Computed values

When 3R-AgAlO<sub>2</sub> (-1.5% uniaxial deformation along [11-20]) is calculated with HSE06, the onset of strong absorption (10 per μm) is 4.219 eV, the reflectance at 589 nm is 13.38 %, the refractive index at 589 nm is 2.154, the extinction coefficient at 589 nm is 0.000, the refractive index at 193 nm is 1.836 and the extinction coefficient at 193 nm is 1.266.
We ran mBJ on CuGaO<sub>2</sub> (space group Pna2<sub>1</sub>) (-2.4% uniaxial deformation along [001]) and found that its onset of strong absorption (10 per μm) is 2.641 eV, its reflectance at 589 nm is 13.23 %, its refractive index at 589 nm is 2.079, its extinction coefficient at 589 nm is 0.323, its refractive index at 193 nm is 1.798 and its extinction coefficient at 193 nm is 0.488.
When MgMoO4 (C2/m) is measured, the refractive index is 1.84 (powder, at 589 nm, greatest principal value, grain immersion in white light). When wolframite-type MgMoO4 (space group P2/c) is calculated with r2SCAN, the onset of strong absorption (10 per μm) is 3.311 eV, the reflectance at 589 nm is 18.65 %, the refractive index at 589 nm is 2.520, the extinction coefficient at 589 nm is 0.000, the refractive index at 193 nm is 1.601 and the extinction coefficient at 193 nm is 0.802.
We ran r²SCAN+D3(BJ) on VAsO<sub>5</sub> (space group P4/nmm) (keeping the VPO<sub>5</sub> lattice) and found that its onset of strong absorption (10 per μm) is 3.227 eV, its reflectance at 589 nm is 17.10 %, its refractive index at 589 nm is 2.410, its extinction coefficient at 589 nm is 0.000, its refractive index at 193 nm is 2.030 and its extinction coefficient at 193 nm is 1.587.
Measurements on unstrained HgSe (F-43m) find a refractive index of 3.46 (at 589 nm). We ran r²SCAN+rVV10 on cinnabar-type HgSe (space group P3<sub>2</sub>21) (sheared by +3.6% between the [11-20] and [1-100] axes) and found that its onset of strong absorption (10 per μm) is 2.214 eV, its reflectance at 589 nm is 38.05 %, its refractive index at 589 nm is 4.204, its extinction coefficient at 589 nm is 0.247, its refractive index at 193 nm is 1.091 and its extinction coefficient at 193 nm is 1.717.
Measurements on CaZrO3 (Pnma) find a refractive index of 2.06 (orthorhombic perovskite, at 589 nm, greatest principal value). When orthorhombic CaZrO3 (space group Pnma) is calculated with CAM-B3LYP, the onset of strong absorption (10 per μm) is 9.133 eV, the reflectance at 589 nm is 8.255 %, the refractive index at 589 nm is 1.806, the extinction coefficient at 589 nm is 0.000, the refractive index at 193 nm is 1.980 and the extinction coefficient at 193 nm is 0.000.
As measured, ZnFe2O4 (franklinite, Fd-3m) has a refractive index of 2.36 (at 671 nm, approximate, Li light, natural mineral). We ran r2SCAN on ZnFe<sub>2</sub>O<sub>4</sub> (space group I4<sub>1</sub>/amd) and found that its onset of strong absorption (10 per μm) is 1.511 eV, its reflectance at 589 nm is 19.76 %, its refractive index at 589 nm is 2.019, its extinction coefficient at 589 nm is 0.975, its refractive index at 193 nm is 1.446 and its extinction coefficient at 193 nm is 1.285.
We ran PBEsol on Y2SiCrO8 (space group I-4) (at 6 GPa) and found that its onset of strong absorption (10 per μm) is 2.031 eV, its reflectance at 589 nm is 23.27 %, its refractive index at 589 nm is 2.739, its extinction coefficient at 589 nm is 0.545, its refractive index at 193 nm is 2.361 and its extinction coefficient at 193 nm is 0.681.
We ran B1WC on AgGaO2 (space group Pna21) (+1% biaxial strain in the (100) plane) and found that its onset of strong absorption (10 per μm) is 3.499 eV, its reflectance at 589 nm is 12.71 %, its refractive index at 589 nm is 2.069, its extinction coefficient at 589 nm is 0.250, its refractive index at 193 nm is 1.993 and its extinction coefficient at 193 nm is 0.571.
When CsRb2Au3Sb2 (space group R-3m) (on the lattice of CsK2Au3Sb2) is calculated with HSE12, the onset of strong absorption (10 per μm) is 2.287 eV, the reflectance at 589 nm is 33.62 %, the refractive index at 589 nm is 3.744, the extinction coefficient at 589 nm is 0.234, the refractive index at 193 nm is 1.274 and the extinction coefficient at 193 nm is 1.310.
We ran PBEsol on Fr<sub>2</sub>NiH<sub>4</sub> (space group I4/mmm) (at 1.5 GPa) and found that its onset of strong absorption (10 per μm) is 2.624 eV, its reflectance at 589 nm is 14.14 %, its refractive index at 589 nm is 2.165, its extinction coefficient at 589 nm is 0.264, its refractive index at 193 nm is 1.941 and its extinction coefficient at 193 nm is 0.855.
When Zn<sub>2</sub>BiSbO<sub>6</sub> (space group R-3) is calculated with r2SCAN, the onset of strong absorption (10 per μm) is 3.532 eV, the reflectance at 589 nm is 14.87 %, the refractive index at 589 nm is 2.255, the extinction coefficient at 589 nm is 0.000, the refractive index at 193 nm is 2.087 and the extinction coefficient at 193 nm is 1.177.
In the lab, ZnO (hexagonal, P63mc) shows a refractive index of 2.02 (anisotropic). We ran DD-RSH-CAM on B3 ZnO and found that its onset of strong absorption (10 per μm) is 3.318 eV, its reflectance at 589 nm is 11.84 %, its refractive index at 589 nm is 2.049, its extinction coefficient at 589 nm is 0.000, its refractive index at 193 nm is 1.879 and its extinction coefficient at 193 nm is 0.425.
We ran rMS-RPBEl on As<sub>2</sub>SSe<sub>2</sub> (space group C2/m) (at 0.5 GPa) (remark: doubtful) and found that its onset of strong absorption (10 per μm) is 1.197 eV.
Measurements on unstrained SiC (6H, P63mc) find a refractive index of 2.7. When 6H-SiC (space group P6<sub>3</sub>mc) (sheared by +0.75% between the [1-100] and [11-20] axes) is calculated with SCAN, the onset of strong absorption (10 per μm) is 5.046 eV, the reflectance at 589 nm is 20.48 %, the refractive index at 589 nm is 2.653, the extinction coefficient at 589 nm is 0.000, the refractive index at 193 nm is 3.967 and the extinction coefficient at 193 nm is 1.234.
We ran HSE06 on Cd<sub>4</sub>ZnO<sub>5</sub> (space group R3m) (at 2 GPa) (remark: doubtful: the result may have an error that comes from the set-up or the analysis) and found that its onset of strong absorption (10 per μm) is 1.514 eV.
When Li<sub>3</sub>AsO<sub>4</sub> (space group P-43n) (biaxial ε<sub>∥</sub> = -3%, (001) plane) is calculated with r2SCAN, the onset of strong absorption (10 per μm) is 5.791 eV, the reflectance at 589 nm is 7.361 %, the refractive index at 589 nm is 1.745, the extinction coefficient at 589 nm is 0.000, the refractive index at 193 nm is 2.115 and the extinction coefficient at 193 nm is 0.301.
We ran r²SCANh on Na<sub>2</sub>HI (space group P4/mmm) and found that its onset of strong absorption (10 per μm) is 4.514 eV, its reflectance at 589 nm is 7.913 %, its refractive index at 589 nm is 1.783, its extinction coefficient at 589 nm is 0.000, its refractive index at 193 nm is 1.702 and its extinction coefficient at 193 nm is 0.551.
When SO<sub>3</sub> (space group P2<sub>1</sub>/c) is calculated with HSE06+D3(BJ), the onset of strong absorption (10 per μm) is 8.485 eV, the reflectance at 589 nm is 5.785 %, the refractive index at 589 nm is 1.633, the extinction coefficient at 589 nm is 0.000, the refractive index at 193 nm is 1.801 and the extinction coefficient at 193 nm is 0.000.
Experimentally, S (amorphous) has a refractive index of 1.998 (at 589 nm, 298 K). When rhombohedral S is calculated with HSE06+D3, the onset of strong absorption (10 per μm) is 4.350 eV, the reflectance at 589 nm is 13.80 %, the refractive index at 589 nm is 2.182, the extinction coefficient at 589 nm is 0.000, the refractive index at 193 nm is 2.030 and the extinction coefficient at 193 nm is 0.927.
We ran HSE12s on K<sub>2</sub>RuH<sub>6</sub> (space group P-3m1) and found that its onset of strong absorption (10 per μm) is 2.527 eV, its reflectance at 589 nm is 19.65 %, its refractive index at 589 nm is 2.591, its extinction coefficient at 589 nm is 0.044, its refractive index at 193 nm is 2.275 and its extinction coefficient at 193 nm is 1.275.
When Ca<sub>2</sub>MnO<sub>3</sub> (space group Immm) is calculated with r2SCAN, the onset of strong absorption (10 per μm) is 4.498 eV, the reflectance at 589 nm is 11.94 %, the refractive index at 589 nm is 2.056, the extinction coefficient at 589 nm is 0.000, the refractive index at 193 nm is 2.247 and the extinction coefficient at 193 nm is 0.769.
When SrBi<sub>2</sub>PbO<sub>6</sub> (space group R3) is calculated with PBEsol, the onset of strong absorption (10 per μm) is 1.991 eV, the reflectance at 589 nm is 24.13 %, the refractive index at 589 nm is 2.841, the extinction coefficient at 589 nm is 0.472, the refractive index at 193 nm is 1.688 and the extinction coefficient at 193 nm is 1.583.
We ran Hartree-Fock on Li2CuSbS4 (space group Pc) (-1% biaxial strain in the (001) plane) and found that its onset of strong absorption (10 per μm) is 9.055 eV, its reflectance at 589 nm is 8.656 %, its refractive index at 589 nm is 1.834, its extinction coefficient at 589 nm is 0.000, its refractive index at 193 nm is 2.012 and its extinction coefficient at 193 nm is 0.000.
Experimentally, unstrained TiO2 (anatase, I41/amd) has a refractive index of 2.56 (single crystal, at 589 nm, natural mineral). We ran HSE06 on anatase TiO2 (space group I41/amd) (-1.5% uniaxial strain along [100]) and found that its onset of strong absorption (10 per μm) is 4.263 eV, its refractive index at 589 nm is 2.260, its extinction coefficient at 589 nm is 0.000 and its refractive index at 193 nm is 2.195.
Experimentally, Si (Fd-3m) has a refractive index of 3.44 (diamond, at 2500 nm). When diamond cubic Si (space group Fd-3m) is calculated with HSE06, the onset of strong absorption (10 per μm) is 3.393 eV, the reflectance at 589 nm is 31.21 %, the refractive index at 589 nm is 3.532, the extinction coefficient at 589 nm is 0.000, the refractive index at 193 nm is 1.407 and the extinction coefficient at 193 nm is 3.053.
We ran PBEsol on CaSbO<sub>3</sub> (space group R-3) (keeping the CaBiO<sub>3</sub> lattice) and found that its onset of strong absorption (10 per μm) is 1.817 eV, its reflectance at 589 nm is 28.86 %, its refractive index at 589 nm is 2.821, its extinction coefficient at 589 nm is 1.123, its refractive index at 193 nm is 1.749 and its extinction coefficient at 193 nm is 1.081.
When orthorhombic SiS<sub>2</sub> (biaxial ε<sub>∥</sub> = -4.5%, (010) plane) is calculated with r²SCAN+D4, the onset of strong absorption (10 per μm) is 4.497 eV, the reflectance at 589 nm is 13.65 %, the refractive index at 589 nm is 2.172, the extinction coefficient at 589 nm is 0.000, the refractive index at 193 nm is 3.133 and the extinction coefficient at 193 nm is 1.161.
Experiment gives unstrained AgGaS2 (chalcopyrite, I-42d) a refractive index of 2.4. When chalcopyrite AgGaS<sub>2</sub> (space group I-42d) (biaxial ε<sub>∥</sub> = +1.2%, (100) plane) is calculated with PBEsol, the onset of strong absorption (10 per μm) is 2.406 eV, the reflectance at 589 nm is 26.84 %, the refractive index at 589 nm is 3.119, the extinction coefficient at 589 nm is 0.297, the refractive index at 193 nm is 2.418 and the extinction coefficient at 193 nm is 1.895.
We ran TASK on Cu<sub>3</sub>AgZn<sub>2</sub>Si<sub>2</sub>Te<sub>8</sub> (space group C2) and found that its onset of strong absorption (10 per μm) is 1.877 eV, its reflectance at 589 nm is 28.51 %, its refractive index at 589 nm is 3.138, its extinction coefficient at 589 nm is 0.660, its refractive index at 193 nm is 2.179 and its extinction coefficient at 193 nm is 1.976.
When MgGa<sub>2</sub>SnO<sub>6</sub> (space group R3) is calculated with r2SCAN, the onset of strong absorption (10 per μm) is 4.453 eV, the reflectance at 589 nm is 10.70 %, the refractive index at 589 nm is 1.972, the extinction coefficient at 589 nm is 0.000, the refractive index at 193 nm is 2.174 and the extinction coefficient at 193 nm is 0.427.
Measurements on unstrained Bi4Ge3O12 (I-43d) find a refractive index of 2.15 (quoted scintillator value). When Bi<sub>4</sub>Ge<sub>3</sub>O<sub>12</sub> (space group I4/mmm) (+1.5% uniaxial deformation along [110]) is calculated with rev-vdW-DF2, the onset of strong absorption (10 per μm) is 3.513 eV, the reflectance at 589 nm is 22.31 %, the refractive index at 589 nm is 2.790, the extinction coefficient at 589 nm is 0.040, the refractive index at 193 nm is 2.404 and the extinction coefficient at 193 nm is 1.956.